Calculated properties

LDA gives NbAg7 in Fm-3m a calculated VBM–CBM gap of 0.00 eV.
LDA predicts that NpRh2Si2 in I4/mmm has a calculated VBM–CBM gap of 0.00 eV.
GW (G0W0 from HSE06) gives NaNbWO6 in P-421m (-1% biaxial strain in the (001) plane) a calculated VBM–CBM gap of 4.35 eV.
PBEsol gives Pb2Ga2O5 in Immm (on the lattice of Pb2Al2O5) a calculated VBM–CBM gap of 1.77 eV.
HSEsol predicts that ordered WTe1.75S0.25 in Pm has a calculated VBM–CBM gap of 0.00 eV.
r2SCAN0 predicts that Na2MgH4 in I4/mmm has a calculated VBM–CBM gap of 5.64 eV.
HSE06 predicts that an isolated sheet of CdI2 has a calculated VBM–CBM gap of 3.46 eV.
HSEsol predicts that SnSi8C in R3m (-1.6% uniaxial strain along [11-20]) has a calculated VBM–CBM gap of 0.00 eV.
optB86b-vdW gives AgGaSe2 in P-4m2 a calculated VBM–CBM gap of 0.00 eV. In the lab, AgGaSe2 (I-42d) shows a band gap of 1.8 eV (powder, optical band gap).
vdW-DF3-opt2 predicts that AgNCO in P2_1/m has a calculated VBM–CBM gap of 3.01 eV.
PBEsol+DMFT predicts that V3Se in I-42m (+1.5% uniaxial strain along [001]) has a calculated VBM–CBM gap of 0.00 eV.
WC gives LuNb2Al4 in I4/mmm a calculated VBM–CBM gap of 0.00 eV.
rVV10 gives C10H24P2O4 in C2/m (-1% uniaxial strain along [001]) a calculated VBM–CBM gap of 3.24 eV.
PBEsol predicts that PtCo3 in Pm-3m (-1.6% biaxial strain in the (110) plane) has a calculated VBM–CBM gap of 0.00 eV.
revTPSS gives B2 CaO a calculated VBM–CBM gap of 2.85 eV. Experimentally, CaO (rocksalt, Fm-3m) has a band gap of 6.9 eV.
vdW-DF-cx gives NaLi2Y3S6 in C2/m a calculated VBM–CBM gap of 1.99 eV.
MVS gives ordered GaAs0.75Sb0.25 in P-43m a calculated VBM–CBM gap of 1.30 eV. In the lab, GaAs0.75Sb0.25 (alloy, F-43m) shows a band gap of 1.08 eV (film, 300 K, photoemission).
LDA gives anti-CdCl2-type Y2C (+2.25% shear strain between [11-20] and [0001]) a calculated VBM–CBM gap of 0.00 eV. Experimentally, unstrained Y2C (R-3m) has a band gap of 0 eV (metallic, no gap).
sX-LDA gives NaBaVF6 in P312 (+1% biaxial strain in the (0001) plane) a calculated VBM–CBM gap of 5.19 eV.
r²SCAN predicts that Mo2CoPtAl8 in R3 has a calculated VBM–CBM gap of 0.00 eV.
rVV10 gives C10H24N2O4 in C2/m a calculated VBM–CBM gap of 3.53 eV.
CAM-B3LYP gives ordered Ba0.5Sr0.5AgTeF in P4mm a calculated VBM–CBM gap of 4.85 eV.
r2SCAN+rVV10 predicts that Ta2Co2AlBi in I-42d has a calculated VBM–CBM gap of 1.12 eV.
SCAN0 gives Ag2SnS2Te in Cmc21 (+1% uniaxial strain along [100]) a calculated VBM–CBM gap of 1.99 eV.
WC predicts that Tl4SnSe8 in R3m has a calculated VBM–CBM gap of 0.00 eV.
HSE06+D3(BJ) gives C10H8Cl2CuI2N2 in P-1 (+1% uniaxial strain along [100]) a calculated VBM–CBM gap of 3.00 eV.
r2SCAN50 gives ordered Hg0.4Zn0.6Se0.8Te0.2 in R3m a calculated VBM–CBM gap of 2.94 eV.
r²SCAN predicts that NbMoTe4 in Amm2 has a calculated VBM–CBM gap of 0.00 eV.
r²SCAN gives ZnVPO6 in Cm a calculated VBM–CBM gap of 2.46 eV.
optB88-vdW gives ZrNi3Ge2Si2 in Pm (+5.4% shear strain between [010] and [100]) a calculated VBM–CBM gap of 0.00 eV.
r²SCAN gives K3AlF6 in Fm-3m (started as Immm) a calculated VBM–CBM gap of 7.43 eV.
HSE06 predicts that CSe2 in P42/mnm has a calculated VBM–CBM gap of 2.93 eV.